## Ba2LaCu2TlO7 (space group Pmm2)
DFT-PBEsol results
density of states within about 0.4 eV of the Fermi level: 0.156 states/eV per atom

## RuIr (space group R-3m), Ni incorporated on the Ru sublattice (Ni_Ru), on 1 of 16 sublattice sites
DFT-PBEsol results
density of states within about 0.4 eV of the Fermi level: 0.940 states/eV per atom

## Ga2AlAs3 (space group Imm2), (100) face, d_slab = 8.1 Å
HSE06@PBE results
calculated smallest direct gap: 1.906 eV

## LuTlAsCl (space group R3m)
SevenNet-0+D3(BJ) (machine-learned potential) results
shear modulus (Hill average): 13.86 GPa
Young's modulus (Hill average): 36.81 GPa
elastic constant C11: 61.04 GPa
elastic constant C12: 25.70 GPa
elastic constant C13: 24.94 GPa
elastic constant C33: 49.94 GPa

## rock-salt GeC (space group Fm-3m), (001) surface, 10.8 Å film
DFT-PBEsol results
density of states within about 0.2 eV of the Fermi level: 0.344 states/eV per atom

## In2GaP3 (space group P3m1)
SCAN results
calculated widest gap near the Fermi level: 0.918 eV
calculated gap between filled and empty levels: 0.918 eV

## Rb2O (space group R-3m), (10-11) face, d_slab = 18.2 Å
HSE06@PBE results
electron affinity: 1.34 eV

## Li4H8O4BrCl3 (space group Pm)
SevenNet-0 (machine-learned potential) results
energy of mixing from LiH2OCl and LiH2OBr in the Cmcm structure: 0.851 meV/atom

## black As, two-dimensional (2D) nanosheet, N = 2 layers
rev-vdW-DF2 results
electron affinity: 4.32 eV

## Al4PAs3 (space group Amm2), Sn incorporated on the As sublattice (Sn_As) (site 2 of 2), on 1 of 12 sublattice sites
DFT-r2SCAN results
remark: doubtful: it includes the strain energy of another functional's geometry
substitution energy: 2.91 eV

## Ga3Al3P5As (space group P1), Zn incorporated on the Al sublattice (Zn_Al) (next to 2 As and 2 P), on 1 of 6 sublattice sites
DFT-PBEsol results
remark: doubtful: it includes the strain energy of another functional's geometry
substitution energy: 1.22 eV

## Ge2CO2 (space group I-4m2), sheet, 2 layers
PBE+D3 results
remark: doubtful
hole mass (harmonic mean over directions): 0.612 m_e

## rock-salt NaBr (space group Fm-3m), (110) face, d_slab = 8.4 Å
HSE06@PBE results
ionization energy: 6.90 eV

## TaW2MoN4 (space group P3m1), (11-20) face, d_slab = 7.2 Å
PET-MAD-S 1.6 (machine-learned potential) results
surface energy: 2.52 J/m2

## Sn2SiGe3N8 (space group Pm)
DFT-r2SCAN results
calculated band gap: 1.86 eV

## Cs2SrV4O12 (space group P4/mmm)
DFT-PBE results
lattice constant a: 8.018 Å
lattice constant c: 5.671 Å
lab value: a = 7.916, c = 5.58 Å (diffraction)

## SiH (space group P-3m1)
DFT (LDA) results
remark: doubtful: it includes the strain energy of another functional's geometry
formation energy: 0.00 eV/atom

## Si4C2SnGe (space group Pm)
DFT-r2SCAN results
volume: 16.7 Å³/atom

## Ti3MoCo2 (space group Fmm2), (110) face, d_slab = 6.4 Å
DFT-PBE results
density of states within about 0.2 eV of the Fermi level: 1.264 states/eV per atom

## Ge2SiN4 (space group Cc), neutral Ge-on-Si antisite (Ge_Si), simulation box of 28 atoms
mBJ results
calculated widest gap near the Fermi level: 3.473 eV
calculated gap between filled and empty levels: 3.473 eV

## Ge2Sn (space group P-3m1), (10-11) face, film thickness: 10.5 Å, termination: H
DFT-PBE results
distance between the film's outermost nuclei other than H: 8.287 Å
shortest distance between two atoms other than H: 2.497 Å

## 2H-AlP
HSE06@PBE results
calculated band gap: 2.67 eV
lab value: AlP (zincblende, F-43m): band gap 2.43 eV (300 K, indirect)

## FeB-type TiSi, (100) face, d_slab = 12.9 Å
PW91 results
remark: doubtful: it includes the strain energy of another functional's geometry
surface energy: 2.46 J/m2

## Cs2RbTaO8 (space group I-42m), As incorporated on the O sublattice (As_O) (7-fold site), on 1 of 16 sublattice sites
DFT-PBE results
remark: doubtful: it includes the strain energy of another functional's geometry
substitution energy: 2.03 eV

## m-HfO2, (010) face, d_slab = 5.2 Å
DFT-PBE results
ionization energy: 3.91 eV

## Nb6AsP5 (space group Cm), Zr incorporated on the Nb sublattice (Zr_Nb) (site 4 of 6), on 1 of 18 sublattice sites
DFT-r2SCAN results
calculated gap between filled and empty levels: 0.000 eV

## SnGeO4 (space group Cmmm), (100) face, d_slab = 6.5 Å
DFT-PBE results
ionization energy: 8.41 eV

## CdZnS2 (space group R3m), (11-20) face, d_slab = 8.0 Å
LAK results
calculated smallest direct gap: 2.615 eV

## In2AlAsSb2 (space group P3m1), (11-20) face, d_slab = 8.8 Å
DFT-PBE results
ionization energy: 4.66 eV

## BeSnAs2 (space group R3m)
BLYP+D3(BJ) results
volume: 22.1 Å³/atom

## SiGe (space group P3m1), (11-20) surface, 6.0 Å film, hydrogen-capped
DFT-PBE results
ionization energy: 4.76 eV

## Zn2InGaAl2O8 (space group C2/m)
DFT-PBEsol results
density: 5.610 g/cm³
mean distance to the nearest neighbour: 1.956 Å
lattice constant a: 10.19 Å
lattice constant b: 5.831 Å
lattice constant c: 6.000 Å
β of the conventional cell: 124.3 °